Computed values

hybrid DFT (HSE06) run on CuPtAgAl (F-43m, #216) (remark: without LO-TO splitting) finished: highest optical phonon frequency at Γ = 226 cm-1
DFT (r2SCAN) run on CdHg2ZnS4 (Cm, #8) finished: hole eff. mass (directional harmonic avg.) = 0.243 mₑ, highest Γ-point phonon frequency of the simulation cell = 312.2 cm-1
HSE12s run on Fe7Al2 (P-3m1, #164), +1.2% equibiaxial strain in (0001) finished: D(E) averaged from about 0.2 eV below to about 0.2 eV above E_F = 0.457 states/eV per atom, spin polarisation of the electronic states near the Fermi level = -48.84 %, maximum atom-resolved spin moment = 3.340 Bohr magnetons, strain energy per atom = 0.018 meV per atom, average in-plane stress (tensile positive) = 0.393 GPa
DFT (PBEsol) run on Li2BeSnTe4 (I-4) finished: static dielectric constant ε_0 = 10.4
DFT (PBEsol) run on Rb2Mg2PAs (P4mm, #99) finished: calculated min. direct gap = 1.366 eV
r²SCAN-L run on LaCdSi (Cmcm) finished: cell volume per atom = 25.0 A^3/atom
DFT (r2SCAN) run on InGaAl2Sb4 (P-42m, #111) finished: cell volume per atom = 30.7 A^3/atom
DFT (r2SCAN) run on full-Heusler Co2FeSn (remark: without LO-TO splitting) finished: highest optical phonon frequency at Γ = 233 cm-1
r²SCAN+D4 run on indium(III) sulfide (In2S3) (R-3c, #167) finished: calculated min. direct gap = 1.318 eV [experiment: In2S3 (β, I41/amd): smallest direct gap = 2.03 eV (300 K, optical)]
DFT (PBEsol) run on SrCaGaSbO6 (I-4, #82) finished: electron effective mass = 0.33 mₑ
DFT (r2SCAN) run on AgC2N3 (Pnma), -3% uniaxial strain along [001], other dimensions held (remark: without LO-TO splitting) finished: highest optical phonon frequency at Γ = 2352 cm-1
DFT (r2SCAN) run on ordered In0.25Al0.75N (P3m1, #156), +2.4% equibiaxial strain in (0001) finished: lattice parameter along the a axis = 3.280 Å, lattice parameter c = 10.32 Å, calculated density = 4.348 g/cc, average nearest-neighbor distance = 1.918 Å, smallest first-neighbour distance of indium = 2.080 Å, longest In bond length in the first coordination shell = 2.207 Å
HSE12s run on TiNiCuAl (F-43m) finished: calculated energy gap = 0.00 eV
DFT (PBEsol) run on WPd6Zn (P4/mmm, #123) (remark: without LO-TO splitting) finished: highest optical phonon frequency at Γ = 230 cm-1
PET-OMat-S (machine-learned potential) run on Pd4SiGe (Imma) finished: polycrystalline shear wave velocity = 1.862 km/s, Debye temperature Θ_D from the average sound velocity = 252.2 K
r²SCAN+rVV10 run on SrPtSn2Si (I4mm, #107) finished: D(E) averaged from about 0.2 eV below to about 0.2 eV above E_F = 0.258 states/eV per atom
hybrid DFT (HSE06) run on Cu3Au-type Mn3Pt, uniaxially strained by -1.2% along [110] finished: total magnetic moment per atom = 3.30 Bohr magnetons per atom
DFT-LDA run on GaAl3As3Sb (P3m1, #156) finished: cell volume per atom = 23.8 A^3/atom
DFT (PBEsol) run on IrRuCuAl (F-43m, #216) finished: D(E) averaged from about 0.2 eV below to about 0.2 eV above E_F = 1.144 states/eV per atom, mean Fermi velocity ⟨v_F⟩ = 3.389 10⁵ m/s, polycrystalline shear modulus in the Voigt-Reuss-Hill approximation = 109.1 GPa, E_Hill = 284.5 GPa, elastic constant C11 = 318.3 GPa, elastic constant C12 = 204.7 GPa
vdW-DF-cx+U run on Sc2CdO4 (R3m, #160) finished: electron effective mass = 0.46 mₑ
optB86b-vdW run on TiNiPd2 (P4/mmm) finished: cell volume per atom = 13.7 A^3/atom
DFT (r2SCAN) run on thallium(I) tungstate (Tl2WO4) (I-42m, #121) finished: formation energy per atom = -1.68 eV/atom [experiment: Tl2WO4 (phase not stated): formation enthalpy = -1159 kJ/mol, or -1.716 eV/atom (298 K)]
DFT-LDA run on Ga7P2N2Sb3 (R3m) (remark: doubtful: it includes the strain energy of another functional's geometry) finished: formation energy per atom = -0.07 eV/atom
HSEsol run on CuAu-ordered CuInS2 (P-4m2) finished: electron effective mass = 0.14 mₑ [experiment: CuInS2 (I-42d): electron mass = 0.16 m_e]